At the LAK level, Cs3Cu2I5 [Pnma] shows a formation energy of -1.17 eV per atom. According to GGA-PBE, hexagonal DyCuGe [P63mc] has a formation energy of -0.69 eV per atom. According to HSE06+D3, wakefieldite (yttrium vanadate) has a lattice constant a of 7.063 Å and a lattice constant c of 6.234 Å. Measurements on YVO4 (I41/amd) find a = 7.118, c = 6.289 Å (zircon type, single crystal). At the optB88-vdW level, RbTi2(PO4)3 [R-3c] shows a formation energy of -2.74 eV per atom. At the r²SCAN level, cubic Laves phase GdAl2 shows an elastic constant C66 of 66.7 GPa. According to revPBE+D3, ZnWO4 [P2/c] has a formation energy of -1.82 eV per atom. Measurements on it find a formation enthalpy of -293 kcal/mol (298 K). According to G₀W₀@PBE, LiGaO2 [Pna21] (on the r2SCAN structure) has a calculated band gap of 5.85 eV. Measurements on it find a band gap of 5.6 eV (orthorhombic). At the B3LYP level, zinc-blende GaAs [F-43m] (remark: without LO-TO splitting) shows a highest zone-center phonon frequency of 256 cm⁻¹. In the lab, it shows a highest zone-centre phonon of 268.2 cm⁻¹ (far-infrared ellipsometry). At the PBE+D3 level, trigonal EuZn2P2 [P-3m1] shows a calculated band gap of 0.00 eV. At the BEEF-vdW level, alpha-magnesium dihydride shows a volume of 10.4 Å³ per atom. Measurements on it find a volume of 10.27 Å³/atom (diffraction). According to vdW-DF3-opt2, C14 NbFe2 has a lattice constant a of 4.728 Å and a lattice constant c of 7.792 Å. When it is measured, a = 4.834 Å (MgZn2 type). At the HSEsol level, orthorhombic molybdenum hemicarbide shows a volume of 12.0 Å³ per atom. At the revPBE level, fcc calcium metal [Fm-3m] shows a lattice constant a of 5.601 Å. In experiments on it, a = 5.589 Å (ccp, 298 K). According to BEEF-vdW, triclinic CuWO4 [P-1] has an isotropic shear modulus of 40.5 GPa, an isotropic Young's modulus of 102 GPa, an isotropic Poisson's ratio of 0.263, an elastic constant C11 of 134 GPa, an elastic constant C12 of 76.1 GPa and an elastic constant C13 of 71.9 GPa. According to GGA-PBE, rhombohedral dilithium molybdate (Li2MoO4) [R-3] has a longitudinal speed of sound of 4.75 km/s, a transverse speed of sound of 2.48 km/s and a Debye temperature of 340 K. According to optB88-vdW, cubic gadolinium hexaboride (GdB6) [Pm-3m] (remark: in its own antiferromagnetic order) has a net magnetic moment of 0.00 μB per atom. At the revPBE+D3 level, bcc caesium (remark: from a calculation that gave no moduli) shows an elastic constant C11 of 2.2 GPa, an elastic constant C12 of 1.8 GPa, an elastic constant C13 of 1.8 GPa, an elastic constant C33 of 2.2 GPa, an elastic constant C44 of 1.5 GPa and an elastic constant C66 of 1.5 GPa. Experimentally, it has a C11 of 2.47 GPa (bcc), a C12 of 2.06 GPa (cubic, single crystal, 78 K) and a C44 of 1.48 GPa (bcc, single crystal, 78 K). At the MS2 level, spinel mercury thiochromite shows a volume of 19.4 Å³ per atom. At the MS2 level, tetragonal gold monoiodide (AuI) [P42/ncm] shows a formation energy of 0.04 eV per atom. As measured, it has a formation enthalpy of 0 eV/atom (298 K). At the r²SCAN+rVV10 level, orthorhombic erbium monosilicide (ErSi) [Cmcm] shows a lattice constant a of 4.207 Å, a lattice constant b of 10.372 Å and a lattice constant c of 3.786 Å. Measurements on ErSi (Cmcm) find a = 4.195, b = 10.353, c = 3.779 Å (diffraction, on the paper's own axes). According to optB86b-vdW, perovskite potassium trifluoronickelate [Pm-3m] has a bulk modulus of 84 GPa. In the lab, it shows a bulk modulus of 85.07 GPa (perovskite, 298 K, adiabatic, ultrasonic pulse). According to HSE06+D3, samarium orthoaluminate perovskite has a static dielectric constant of 17.7. Measurements on it find a static permittivity of 20 (perovskite, ceramic, at microwave frequency). At the GGA-PBE level, orthorhombic titanium(III) oxybromide (TiOBr) [Pmmn] (remark: it relaxed far from the starting structure) shows a lattice constant a of 3.394 Å, a lattice constant b of 4.101 Å and a lattice constant c of 9.122 Å. Experimentally, it has a = 3.487, b = 3.787, c = 8.529 Å (diffraction, on the paper's own axes). According to r²SCAN+rVV10, orthorhombic K2AgVS4 [Fddd] has a lattice constant a of 5.765 Å, a lattice constant b of 12.811 Å and a lattice constant c of 21.943 Å. Experimentally, it has a = 5.807, b = 12.939, c = 22.296 Å (diffraction, on the paper's own axes).